First-principles data

r2SCAN gives Ir2ThY [Amm2] a mean atomic volume of 22.2 Å³ per atom.
r2SCANh gives Bi8GeO48Sr16Y7 [P1] a mean atomic volume of 14.6 Å³ per atom.
r2SCAN gives As2Li3Pt3 [I2_13] a mean atomic volume of 23.4 Å³ per atom.
HSE06 gives BiO8V2Y [I-4m2] a mean atomic volume of 13.8 Å³ per atom.
When Cu5Y (P6/mmm) is measured, the volume is 14.76 Å³/atom (diffraction). r2SCAN gives CaCu5-type Cu5Y a mean atomic volume of 14.5 Å³ per atom.
r2SCAN gives Ga2GeTe [I-42d] a mean atomic volume of 26.5 Å³ per atom.
r2SCAN gives Mg3SSe2 [P-3m1] a mean atomic volume of 19.5 Å³ per atom.
As measured, Sb2Se2Te (R3m) has a volume of 28.79 Å³/atom (diffraction). r2SCAN+rVV10 predicts that Sb2Se2Te [R-3m] (nonmagnetic calculation) has a mean atomic volume of 29.1 Å³ per atom.
r2SCAN gives BeRu2V [Fm-3m] a mean atomic volume of 12.1 Å³ per atom.
In experiments on BiO3Sr (P21/c), the volume is 15.38 Å³/atom (diffraction). r2SCAN predicts that monoclinic BiO3Sr has a mean atomic volume of 15.5 Å³ per atom.
r2SCAN predicts that AsSSc2 [P6_3/mmc] has a mean atomic volume of 19.3 Å³ per atom.
r2SCAN0 predicts that AlCs24O24Pr7 [Cm] has a mean atomic volume of 27.5 Å³ per atom.